DFT results

Ga₅SbAs₄ in I4̄ | HISS | cell volume per atom 23.5 Å³/atom
CuPt₇Ge₂ in Cm | r2SCAN+rVV10 | cell volume per atom 15.6 Å³/atom
Zn₂SnSe₄ in I4̄2m | r2SCAN | cell volume per atom 25.8 Å³/atom
Hg₃SSe₂ in P3m1, under an applied pressure of 4 GPa | PET-OMat-S (machine-learned potential) | cell volume per atom 27.4 Å³/atom
Pt₂Sn in I4/mmm | PBEsol | cell volume per atom 19.0 Å³/atom
W₆IrAl in Pm3̄ | HSE06 | cell volume per atom 15.4 Å³/atom
Nb₄ZrS₉Te in P3m1 | HSE06+D3(BJ) | cell volume per atom 19.1 Å³/atom
Mg2BeO3 in Cc | HSEsol+SOC | cell volume per atom 9.8 Å³/atom
Nb₆AlIn₂C₃ in Cm | HSE06 | cell volume per atom 15.2 Å³/atom
Ca2Mg4SSe5 in P-1 | r2SCAN | cell volume per atom 21.9 Å³/atom
Y2Rh2Cu in Immm | r2SCAN | cell volume per atom 19.3 Å³/atom
strontium dibromide in Pnma | r2SCAN+D3(BJ) | cell volume per atom 34.3 Å³/atom [lab value: volume = 37.65 Å³/atom (diffraction)]
TiB₃N₄ in Pm | HSE06 | cell volume per atom 7.7 Å³/atom
ErMn₂Si₂ in I4/mmm | HSE06 (remark: doubtful) | cell volume per atom 18.4 Å³/atom
anatase-type zirconium oxide | SevenNet-l3i5 (machine-learned potential) | cell volume per atom 14.9 Å³/atom [lab value: ZrO2 (P21/c): volume = 11.74 Å³/atom (diffraction)]
Mg₂RuGa₃ in R3̄m, -1% isotropic strain within the (0001) plane | MS-PBEl | cell volume per atom 16.2 Å³/atom
palladium diselenide in P2₁/c, under an applied pressure of 2 GPa | PBEsol | cell volume per atom 19.7 Å³/atom [lab value: PdSe2 (Pbca) at ambient pressure: volume = 21.20 Å³/atom (diffraction)]
SiGe₃C₄ in Pm | r2SCAN | cell volume per atom 15.2 Å³/atom
YInSc₂Al₂N₆ in Cm | PBEsol | cell volume per atom 11.0 Å³/atom
Si₆GeCSn₄ in C2 | PET-OMat-S (machine-learned potential) | cell volume per atom 23.2 Å³/atom
PdPtCl6 in R-3 | SG4 | cell volume per atom 20.8 Å³/atom
CsLiZrF₆ in P312 | PBEsol | cell volume per atom 18.5 Å³/atom
RbNaH₂I₄ in I222 | optB88-vdW | cell volume per atom 35.1 Å³/atom
Hf₅Ni₃ in P4/mmm | HSE06 | cell volume per atom 17.6 Å³/atom